Simulation summary

| formula | symmetry | system | functional | result | experiment |
|---|---|---|---|---|---|
| tetragonal double perovskite Sr2GaSbO6 | - | - | HSE | calculated energy band gap 3.32 eV | band gap 3.52 eV (powder, 295 K, diffuse reflectance) |
| Ti2NiBe3 | R-3m | - | r²SCAN | largest atomic magnetic moment 0.74 μ_B; saturation magnetisation μ_0M_s 0.35 T; absolute spin polarisation at the Fermi level 27 %; min(E_non-FM) − EFM 32 meV per magnetic atom | - |
| Sr3Se2S | Cc | (33-1) surface | r2SCAN+rVV10 | surface energy 0.54 J m-2 | - |
| Sc2Zn | I4/mmm | - | vdW-DF3-opt2 | V/N 20.3 Å³ per atom | - |
| Ga2Se5 | I4/m | wavelength: 248 | HSE06 with independent particles, at long wavelengths | long-wavelength refractive index (HSE06-IPA) 2.99; HSE06 independent-particle birefringence in the long-wavelength limit 0.642 | - |
| Ca4Rh3 | C2/c | - | r²SCAN | V/N 24.5 Å³ per atom | - |
| Sr2NiIr2 | Immm | - | r²SCAN | shear elastic modulus 40 GPa; Young's modulus (Y) 105 GPa | - |
| Pb2MgWO6 | Fm-3m | - | r²SCAN | shear elastic modulus 72 GPa; Young's modulus (Y) 185 GPa | - |
| PaSc3Os4 | P4/mmm | - | derived from Eliashberg theory (on r2SCAN's linear response, with PBEsol's spin-orbit correction) | clean-limit depairing current density 0.00 MA/cm² | - |
| Cd5OS4 | I-4 | - | r2SCAN, of the electrons alone, at long wavelengths | n_max − n_min 0.005; RI 2.389 | - |
| MgRuO4 | P2/c | - | r²SCAN | V/N 10.7 Å³ per atom | - |
| Mg6GeO8 | Fm-3m | - | HSE | net magnetic moment μ 0.00 μB/atom | - |
| BaSm2PtO5 | P4/mbm | - | PBEsol, with HSE06's band energies | acoustic-mode share of the resistance to electron transport, to the nearest 5 percent 5 %; τm (electrons) 11 fs; electron mobility along the highest-mobility axis (full matrix elements) 29 cm²/Vs; abs(S) at ne = 10¹⁸ cm⁻³ (same model) 460 uV/K; DOS effective mass m*d of electrons with HSE06 band energies 1.11 m0; basal-plane electron mobility (tetragonal, trigonal or hexagonal crystal) 29 cm²/Vs | - |
| BiMgO3 | R3 | wavelength: 430, thickness: 2000, diameter: 80, bias: 5, gap: HSE06, bands: semilocal | a photodiode's simulation (drift-diffusion, with HSE06's gap and AMSET on r2SCAN's bands) | bandwidth (BW) as a photodiode 0.86 GHz; quantum efficiency η at λ = 430 nm 100 %; bandwidth-efficiency product (BEP) 0.86 GHz; saturation current density J_sat 105.5 A/cm² | - |
| BaY2MgO5(015) | Immm | - | r²SCAN | surface energy 1.14 J m-2 | - |
| TlV2Cl8 | P-1 | - | r²SCAN | compression modulus 14 GPa | - |